DFT results

compound & symmetry & case & theory & remark & result & observed \\
\hline
monoclinic indium gallium aluminum phosphide (In3Ga2AlP6) & Cm & ε_biax = +1.5% in the (001) plane & HSE06@PBE & - & theoretical band gap 1.8 eV & - \\
tetragonal silver scandium telluride (AgScTe2) & P-4m2 & at 1 GPa & PBEsol & - & theoretical band gap 1.3 eV & - \\
pyrochlore Zr2Lu2O7 & - & - & MACE-MPA-0 (machine-learned potential) & - & speed of sound (longitudinal, polycrystalline) 6.137 km/s; polycrystalline transverse sound velocity 3.409 km/s; θD from elastic constants 480.9 K & - \\
Sn2SSe2Te & P3m1 & - & LDA & - & formation energy from the elements -0.2 eV atom⁻¹ & - \\
ScGa3N4 & Pm-3m & +1.5% biaxial strain in the (110) plane, other dimensions held & SevenNet-l3i5 (machine-learned potential) & without LO-TO splitting & maximum zone-center phonon frequency (no LO-TO splitting) 528 cm^-1 & - \\
trigonal ordered In0.5Ga0.5N & P3m1 & ε = -4.5% along [1-100], all other strain components zero & PBE & without LO-TO splitting & maximum zone-center phonon frequency (no LO-TO splitting) 656 cm^-1 & - \\
monoclinic tantalum niobium sulfide (TaNbS5) & Pm & - & r2SCAN+rVV10 & - & density of states within about 0.2 eV of the Fermi energy 0.531 states/eV per atom & - \\
trigonal silver copper bromide (AgCuBr2) & P3m1 & ε_biax = +1% in the (0001) plane & PET-OMat-S (machine-learned potential) & - & strain-induced change in total energy 0.637 meV per atom; average of the two in-plane principal stresses (tension taken as positive) 0.381 GPa & - \\
rhombohedral Ge2BiGaTe5 & R3m & in the Ge2BiSbTe5 lattice & rev-vdW-DF2 & - & average nearest-neighbor distance 2.936 Å; mean bond length between the Ga site and its 6 nearest neighbours 2.981 Å & - \\
rhombohedral B4AlNSb4 & R3m & - & PBEsol & - & lowest ω_opt(Γ) (< 0 if imaginary) 42.70 cm^-1 & - \\
orthorhombic ZrGeO4 & Cmmm & - & LDA & - & polycrystalline transverse sound velocity 4.376 km/s; θD from elastic constants 657.2 K & - \\
triclinic ordered Hf0.25Zr0.75S2 & P1 & uniaxial strain ε = -1.6% along [100] & GFN1-xTB (tight binding) & - & mean atomic volume 21 Å³/atom & - \\
zinc-blende CdTe & - & at 1 GPa & GLLB-SC & - & hole effective mass (harmonic mean over directions) 0.202 m_e & CdTe (F-43m) at ambient pressure: hole mass = 0.72 mₑ (of the heavy hole) \\
CuS & F-43m & - & r2SCAN+D3(BJ) & - & density ρ 4.699 g/cm3; average nearest-neighbor distance 2.222 Å; lattice constant a 5.132 Å; minimum pair distance r_min around Cu sites 2.222 Å & CuS (hexagonal, P63/mmc): density = 4.6 g/cm³ (298 K); CuS (zincblende, F-43m): a = 5.387 Å (film, electron diffraction) \\
Mo4GaSe4S4 & Cm & -1.5% uniaxial strain along [001] & PBEsol & doubtful & density of states within about 0.4 eV of the Fermi energy 0.322 states/eV per atom; spin polarization ratio near the Fermi energy -15.69 % & - \\
hcp Cd & - & -4.5% biaxial strain in (10-10), no Poisson relaxation & PBEsol & - & density of states within about 0.2 eV of the Fermi energy 0.231 states/eV per atom; average of the two in-plane principal stresses (tension taken as positive) -8.585 GPa & - \\
orthorhombic Ga2InAs2Sb & Imm2 & ε_biax = -1% in the (001) plane & PET-OMat-S (machine-learned potential) & - & mean atomic volume 27 Å³/atom & - \\
trigonal ordered Sc0.5Al0.5N & P3m1 & - & PBE & - & mean atomic volume 13 Å³/atom & - \\
monoclinic ordered Mg0.2Cd0.6Zn0.2Te & Cm & ε_biax = +2% in the (001) plane & r2SCAN & - & mean atomic volume 34 Å³/atom & - \\
orthorhombic Au & Cmcm & - & PBE & - & density of states within about 0.2 eV of the Fermi energy 0.303 states/eV per atom; mean Fermi speed 12.61 10⁵ m/s; Voigt–Reuss–Hill shear modulus 21.81 GPa; Hill-averaged Young's modulus 62.13 GPa; ΔE vs. FCC 11.08 meV per atom; ν (Hill average) 0.424 & Au (Fm-3m): shear modulus = 27 GPa (approximate value), Young's modulus = 78 GPa (293 K), Poisson's ratio = 0.44 (polycrystal, 295 K) \\
trigonal ordered Cd0.5Zn0.5S & P3m1 & - & GW (G0W0 from PBE) & - & theoretical band gap 2.1 eV & - \\
triclinic ordered Sn0.5Si0.125Ge0.375N & P1 & - & MACE-MPA-0 (machine-learned potential) & - & formation energy from the elements -0.1 eV atom⁻¹ & - \\
orthorhombic FeSeO4 & Cmcm & - & PBEsol & not the ground state; without LO-TO splitting & maximum zone-center phonon frequency (no LO-TO splitting) 742 cm^-1 & - \\
CoPdF4 & Cmmm & - & PBE & - & formation energy from the elements -1.4 eV atom⁻¹ & - \\
hexagonal Hg & P6/mmm & uniaxial strain ε = +1.6% along [0001] & r2SCAN+D3(BJ) & - & theoretical band gap 0.0 eV & unstrained Hg (solid, R-3m): band gap = 0 eV (a metal, no gap) \\
CsRbCl2 & P-3m1 & +3% biaxial strain in the (0001) plane & GW (G0W0 from PBE) & - & theoretical band gap 7.6 eV & - \\
titanium tin sulfide (TiSnS4) & - & nanosheet, ε_biax = -2% in plane & PBE & - & strain-induced change in total energy 9.296 meV per atom; average in-plane stress (tensile positive) -1.850 N/m & - \\
trigonal thallium bismuth vanadium oxide (Tl3BiV2O8) & P-3m1 & - & PBE+U & - & largest atomic spin magnetic moment 0.000 μ_B & - \\
BaSnO3 & I4/m & - & SCAN & - & electron effective mass m* 0.38 m_e & BaSnO3 (cubic perovskite, Pm-3m): electron mass = 0.19 m_e (film, 1.6e+19 carriers per cm³, n-type, at or below this carrier density) \\
orthorhombic barium iron vanadium oxide (Ba2FeVO6) & Pmm2 & ε_biax = -4.5% in the (100) plane & PBEsol & - & mean atomic volume 12 Å³/atom & - \\
monoclinic ordered GaSb0.5As0.5 & C2/m & - & PBE & - & theoretical band gap 0.0 eV & GaSb0.5As0.5 (alloy, F-43m): band gap = 0.81 eV \\
rhombohedral sodium strontium bismuth oxide (NaSr3BiO6) & R-3c & uniaxial strain ε = +2.4% along [1-100] & PBE & - & strain-induced change in total energy 2.464 meV per atom; tension-positive uniaxial stress 2.232 GPa & - \\